Calculated properties

Crystal & Symmetry & System & Method & Remark & Result & measured \\
\hline
Si$_4$TaW & Cmmm & (0 1 0) surface, d$_{slab}$ = 15.9 Å & PBE & - & near-Fermi-level density of states (DOS, window half-width ≈ 0.2 eV) 0.333 states/eV per atom & - \\
Co$_3$FeNi$_3$Pd & P4mm & - & EAM (force field) & - & mean atomic volume 12 Å^3/atom & - \\
Hf$_2$S$_6$Ti & C2/m & two-dimensional crystal, layer count 1 & HSE06 & - & computed E$_g$^dir 1.501 eV & - \\
Bi$_2$Se$_2$Te & - & neutral selenium-on-tellurium antisite defect (Se$_\text{Te}$) in a sheet, cell size N$_{atoms}$ = 35 & HSE06 & - & ionization potential 6.4 eV & - \\
Ga$_4$PSb$_3$ & P$\bar{4}$3m & selenium-for-antimony substitution (Se$_\text{Sb}$), Se doping level: 16.7% & LAK & - & near-Fermi-level density of states (DOS, window half-width ≈ 0.4 eV) 0.162 states/eV per atom & - \\
B$_2$CoMn & I$\bar{4}$m2 & neutral manganese vacancy defect (Vac$_\text{Mn}$), cell size N$_{atoms}$ = 32 & PBEsol & - & average outward displacement of the defect's nearest neighbors -0.019 Å; maximum host-atom displacement 0.089 Å & - \\
KNi$_2$Se$_2$ & I4/mmm & (1 0 0) surface, d$_{slab}$ = 7.7 Å & r2SCAN & - & near-Fermi-level density of states (DOS, window half-width ≈ 0.2 eV) 0.944 states/eV per atom & - \\
AsFeNa & P4/nmm & (1 0 0) surface, d$_{slab}$ = 9.8 Å & LDA & doubtful & work function φ 3.7 eV & AsFeNa (P4/nmm): work function = 2.45 eV (on the (001) face, by laser photoemission, on a cleaved crystal) \\
tetragonal GeS2 & I-42d & (110) surface, 7.9 Å film & rev-vdW-DF2 & - & computed E$_{gap}$ 1.9 eV & bulk GeS2 (amorphous): optical gap = 3.07 eV (298 K, Tauc gap) \\
orthorhombic CuSe$_2$ & - & (1 0 0) surface, d$_{slab}$ = 12.7 Å & PBEsol & - & near-Fermi-level density of states (DOS, window half-width ≈ 0.2 eV) 0.514 states/eV per atom & - \\
AlGa$_3$In$_4$N$_8$ & Pm & - & LDA & - & conduction-band effective mass 0.11 m_0 & - \\
D023 Al$_3$Zr & I4/mmm & neutral aluminum vacancy defect (Vac$_\text{Al}$) (site 1 of 3), Al-rich environment, 40 atoms per supercell & rev-vdW-DF2 & doubtful: it includes the strain energy of another functional's geometry & formation energy E$_f$ 1.9 eV & - \\